Computed values

| compound | space group | system | observed | theory | remark | result |
|---|---|---|---|---|---|---|
| CaHgGe | No. 194 | - | - | LDA | - | formation energy per atom -0.56 eV per atom |
| Ba₃BiAs₄ | No. 71 | - | - | optB88-vdW | - | lowest ω_opt(Γ) (< 0 if imaginary) 44.96 cm⁻¹ |
| CaK₂Se₂ | No. 164 | (10-10) biaxial strain, ε_∥ = +1.6%, ε_⊥ = 0 | - | HSE06 | doubtful | directional harmonic mean hole mass ⟨1/m_h*⟩⁻¹ 2.218 m0 |
| Sr6CSeCl6 | P4/mmm | - | - | SevenNet-0 (machine-learned potential) | - | bulk elastic modulus 37 GPa |
| MnPt₉Au₂ | No. 123 | - | - | BEEF-vdW | - | mean atomic volume 16.2 Å3/atom |
| Nb₅CN₄ | No. 166 | under an applied pressure of 15 GPa | - | r2SCAN | - | mean atomic volume 10.4 Å3/atom |
| TiMo₇ | No. 123 | - | - | WC | - | calculated band gap 0.00 eV |
| Sr₃Mo₂Se₇ | No. 139 | - | - | PET-OMat-S (machine-learned potential) | - | lowest ω_opt(Γ) (< 0 if imaginary) -47.33 cm⁻¹ |
| Ni₅AgCu₄Sn₂ | No. 8 | - | - | MACE-MPA-0 (machine-learned potential) | - | mean atomic volume 13.4 Å3/atom |
| V₈Ga₄BC₃ | No. 160 | (0001) biaxial strain, ε_∥ = +1.6%, ε_⊥ = 0 | - | r2SCAN | - | density of states within about 0.4 eV of the Fermi energy 0.552 states/eV per atom; average in-plane stress (tensile positive) 6.224 GPa |
| CaLaPd₂As₂ | No. 164 | (0001) biaxial strain, ε_∥ = -2.25%, ε_⊥ = 0 | - | WC | - | density of states within about 0.2 eV of the Fermi energy 0.253 states/eV per atom |
| Mg₅Zn | No. 38 | - | - | r2SCAN | - | mean atomic volume 20.8 Å3/atom |
| W2CoCuAl4 | R-3m | - | - | revTPSS | - | density of states within about 0.2 eV of the Fermi energy 0.677 states/eV per atom |
| ScInS₂ | No. 194 | +0.5% (10-10) biaxial strain | - | HSE06 | - | c 15.02 Å; volumetric mass density 4.084 g cm⁻³; average nearest-neighbor distance 2.731 Å; shortest In–X distance (X in the first shell) 3.162 Å; longest In–X distance (X = first-shell neighbor) 3.175 Å; out-of-plane strain normal to (10-10) -0.289 % |
| TlRhS₂ | No. 160 | - | - | r2SCAN | doubtful: the gap is so narrow that the bands may be crossed or inverted | calculated smallest valence-to-conduction band gap at the same k-point 0.816 eV |
| ε-Bi2O3 | Pccn | - | a = 4.955, b = 12.73, c = 5.585 Å (293 K, diffraction, on the paper's own axes); Bi2O3 (α (bismite), P21/c): density = 9.371 g/cm³ (298 K, X-ray density) | r2SCAN | - | unit-cell parameter b 12.69 Å; c 5.603 Å; volumetric mass density 8.557 g cm⁻³; average nearest-neighbor distance 2.118 Å; shortest Bi–X distance (X in the first shell) 2.099 Å; longest Bi–X distance (X = first-shell neighbor) 2.558 Å |